Computed values

At the revPBE level, Heusler Pd2TiSn shows an E_form of -0.58 eV/atom.

At the r2SCAN+rVV10 level, cubic perovskite rubidium calcium fluoride shows an E_form of -3.76 eV/atom.

At the MS2 level, SiP2O7 [Pa-3] shows an E_form of -2.32 eV/atom.

According to rev-vdW-DF2, Rb4Ge(P2S6)2 [C2/c] has an E_form of -0.71 eV/atom.

According to HSE, potassium titanyl arsenate (KTiO(AsO4)) [Pna21] has an E_form of -2.24 eV/atom.

According to PBE+U, helvite (Be3Mn4Si3O12S) has an E_form of -2.69 eV/atom.

According to vdW-DF2, layered lithium cobalt oxide has an E_form of -1.81 eV/atom. Measurements on it find a formation enthalpy of -679.6 kJ/mol (powder, 300 K).

At the BLYP level, potassium lead chloride (KPb2Cl5) [P21/c] shows an E_form of -1.48 eV/atom.